DFT results

According to PBEsol, Hf2TiNi (P4mm) has an elastic constant C13 of 109.6 GPa, an elastic constant C33 of 167.1 GPa, an elastic constant C44 of 66.97 GPa, a Drude plasma energy (mean over directions) of 3.790 eV, a Drude plasma energy (in the basal plane) of 3.886 eV and a Drude plasma energy (along c) of 3.590 eV.
At the PBEsol level, PdAuNiIn (Pmmm, no. 47) (remark: without LO-TO splitting) shows a top optical phonon of 205 cm⁻¹.
At the HSE06 level, Sr2Sb2O7 (strontium pyroantimonate) (Imma, no. 74) (-2.4% biaxial strain in the (001) plane, other dimensions held) shows a calculated smallest direct gap of 4.143 eV.
At the LDA level, Rb2AuBr3Cl (Amm2) shows a density of states within about 0.4 eV of the Fermi level of 0.281 states/eV per atom.
At the rVV10 level, CaPb3Te2Br4 (Pm) shows an energy of formation of -1.16 eV per atom.
At the r²SCAN level, Pb2CdS2Te (Cm, no. 8) shows a highest zone-centre vibration of the computed cell of 228.2 cm⁻¹.
At the r²SCAN level, MoP (molybdenum phosphide) (P-6m2, no. 187) shows a volume of 14.4 Å³ per atom. In experiments on it, the volume is 14.35 Å³/atom (diffraction).
According to LDA (VWN), Pt2NiGa (P4/mmm, no. 123) has a net moment of 0.00 μB per atom.